Calculated properties

1. VNb2Hf2N5 [P3m1]: DFT-PBEsol formation energy -1.34 eV/atom
2. In5AlAs6 [P3m1], -2.25% uniaxial strain along [1-100]: DFT-PBEsol (remark: without LO-TO splitting) highest zone-center phonon 346 cm-1
3. SrLuPt2Ga2 [P-3m1]: r2SCAN+SOC formation energy -1.04 eV/atom
4. AlNb4C2As [P-6m2]: MACE-MPA-0 (machine-learned potential) elastic constant C44 105.8 GPa, Poisson's ratio (Hill average) 0.276, longitudinal speed of sound in a polycrystal 6.445 km/s, transverse speed of sound in a polycrystal 3.584 km/s, elastic Debye temperature 484.8 K
5. TaO2 [P42/mnm], on the lattice of VO2: hybrid DFT (HSE06) calculated band gap 0.00 eV [experiment: TaO2 (P42/mnm): band gap = 0.3 eV (film, spectroscopic ellipsometry)]
6. Na2SnGeTe4 [Fmm2]: hybrid DFT (HSE06) electron effective mass 0.26 m_e
7. CdPbO2 [Pnma], P = 8 GPa: DFT-PBEsol volume 14.6 Å³/atom
8. Hg3AuPt2 [P4/mmm], P = 3 GPa: vdW-DF-C09 volume 17.5 Å³/atom